## Ba3Ti3O8 (C2/m)
DFT-r2SCAN results
atomic volume: 14 A^3/atom

## Ga15Sn8IrO32 (P1, triclinic), (010) face
DFT-r2SCAN results
remark: may be polar
surface formation energy: 0.8 J m-2

## ordered Mg0.25Zn0.75S (P-43m, cubic)
DFT-HSE06 results
calculated bandgap energy: 3.6 eV
lab value: Mg0.25Zn0.75S (alloy, P63mc): band gap = 3.95 eV (film, 300 K, optical transmission)

## VP2O7 (P21, monoclinic)
r2SCAN+U results
atomic volume: 13 A^3/atom
lab value: volume = 12.38 Å³/atom (diffraction)

## AuBi2 (Pa-3), (100) surface
DFT-r2SCAN results
vacuum work function: 4.0 eV

## NaCd (Fd-3m, cubic)
DFT-r2SCAN results
mass density: 4.69 g/cm^3
formation energy with respect to competing phases: 10 meV per atom
atomization energy per atom: 1.18 eV/atom
total DOS at the Fermi energy: 0.40 per eV per atom

## Hf3C2F2 (R-3m, rhombohedral), no spin
DFT-r2SCAN results
formation energy from the elements: -2.0 eV/atom

## Nb3Al (P63/mmc, hexagonal)
DFT-r2SCAN results
atomic volume: 18 A^3/atom

## CoPd7 (I4/mmm, tetragonal)
DFT-r2SCAN results
magnetization M: 0.6 μB per atom

## AgCd2InS4 (Cm, monoclinic)
r2SCAN+rVV10 results
shear modulus μ: 14 GPa
E: 40 GPa

## Ba3InN (Pm-3m, cubic), (211) face
DFT-r2SCAN results
surface formation energy: 0.3 J m-2

## Na2Mg2C12O12·2H2O (P21/c, monoclinic)
DFT-HSE06 results
calculated lowest direct bandgap: 4.68 eV